Simulation summary

ScCo2In (space group Cmmm, No. 65) / rev-vdW-DF2 / near-Fermi-level density of states (DOS, window half-width ≈ 0.4 eV) 0.521 states/eV per atom
In5PSb4 (space group R3m), +1.5% biaxial strain in the (0001) plane / HISS / strain energy per atom 4.935 meV per atom / average of the two in-plane principal stresses (tension taken as positive) 1.583 GPa
Mn2Fe7 (space group P-31m, No. 162) / r²SCAN (remark: not the ground state; doubtful) / ΔH_f 0.69 eV/atom
double perovskite strontium aluminum tantalate, +1% equibiaxial strain in (110) / r²SCAN / D_calc 6.646 g/cm³ / mean nearest-neighbor separation 2.093 Å / minimum first-shell distance around O 1.917 Å / maximum distance from O to its first-shell neighbors 1.992 Å / strain component in the direction normal to (110) -0.583 %
In4As3Bi (space group P-43m, No. 215) / PET-OMAD-S (machine-learned potential) / mean atomic volume 30.5 Å³ per atom
TiAg5 (space group P-62m) / GGA-PBEsol / near-Fermi-level density of states (DOS, window half-width ≈ 0.2 eV) 0.758 states/eV per atom / G_Hill 43.81 GPa / VRH Young's modulus 117.8 GPa / C11 204.0 GPa / C12 109.7 GPa / C13 75.43 GPa
HgTe (space group P42/mnm) / GGA-PBEsol (remark: without LO-TO splitting) / highest-frequency Γ mode without LO–TO splitting 140 cm-1; vs experimental value: HgTe (zinc blende, F-43m): highest zone-centre phonon = 116 cm⁻¹ (film, 1.5 K, resonant Raman scattering)
CaAl2Se4 (space group Cccm, No. 66) / PET-OMAD-S (machine-learned potential) / ΔH_f -1.19 eV/atom
V4NiPd (space group P2/m, No. 10) / HSE / calculated electronic band gap 0.00 eV
ordered In0.5Al0.5P0.5As0.5 (space group P3m1, No. 156) / HSE / calculated lowest direct band-gap energy E_dir 2.033 eV
KBO2 (space group I-42d) / SOGGA / ΔH_f -2.13 eV/atom; vs experimental value: KBO2 (R-3c): formation enthalpy = -981.6 kJ/mol (298.15 K)
InGa2N2As (space group P3m1), at 5 GPa / r²SCAN / near-Fermi-level density of states (DOS, window half-width ≈ 0.2 eV) 0.075 states/eV per atom